With HSE06+D3, we obtain for calcium tantalum oxynitride (Pmc21) a theoretical band gap of 2.61 eV. When CaTaO2N (alloy, Pnma) is measured, the band gap is 2.44 eV.